Calculated properties

Crystal  Space group  Case  experiment  Method  Remark  Result
Ir1 Mg1 P2  R3m, No. 160  at a pressure of 2 GPa  -  PBE  -  unit-cell edge length a 3.845 angstrom; lattice constant c 19.25 angstrom; ρ 5.629 g/cm^3; mean nearest-neighbour (NN) spacing 2.312 angstrom; shortest Mg nearest-neighbour distance 2.485 angstrom; d_max from Mg to its first coordination shell 2.576 angstrom
Cr5 W3  Cmm2, No. 35  -  -  PET-OMat-S (machine-learned potential)  -  formation energy from the elements 0.1 eV per atom
Ga2BAs3  P3m1  -  -  WC  -  computed VBM–CBM gap 0.0 eV
CdBe4S4Te  R3m  -  -  PET-OMat-S (machine-learned potential)  -  volume per atom 18 Å³/atom
Fe1 Ga1 O3  R32, No. 155  biaxial ε_∥ = -1.2%, (11-20) plane  unstrained Fe1 Ga1 O3 (orthorhombic Pc2_1n, Pna21): saturation moment per atom = 0.09 μB (ceramic, 5 K, vibrating sample magnetometry)  optB88-vdW  not the ground state  magnetic moment 1.0 Bohr magnetons per atom
Mg1 O3 Zn2  Imm2, No. 44  -  -  PBEsol  -  volume per atom 12 Å³/atom
Au4 F1 N1  P-43m, No. 215  at a pressure of 10 GPa  -  WC  -  computed VBM–CBM gap 0.0 eV
TiSi2O6  C2  +2% biaxial strain in the (100) plane  -  r2SCAN  without LO-TO splitting  highest phonon wavenumber at q = 0 (without LO–TO splitting) 1123 cm^-1
BaNiSe2  R-3m  +2% biaxial strain in the (0001) plane, other dimensions held  -  SevenNet-l3i5 (machine-learned potential)  -  strain energy 8.231 meV atom⁻¹; mean in-plane stress (negative in compression) 2.556 GPa
Ba2ZrSnO6  Fm-3m  +1% biaxial strain in the (001) plane  unstrained BaZr0.5Sn0.5O3 (alloy, Pm-3m): band gap = 4.2 eV (UV-vis diffuse reflectance at room temperature)  HSE06@PBE  -  computed lowest direct band-gap energy E_dir 5.415 eV
Y2HgZrO6  P21/c  -  -  PBEsol  doubtful: it includes the strain energy of another functional's geometry  formation energy from the elements -2.9 eV per atom
N3 Sc2 Y1  I4/mmm, No. 139  -  -  PBEsol  -  C33 392.3 GPa; C44 146.2 GPa; Hill-averaged Poisson ratio 0.196; v_L (polycrystal) 8.819 km/s; S-wave velocity of the polycrystalline material 5.423 km/s; θ_D from the mean sound velocity 771.4 K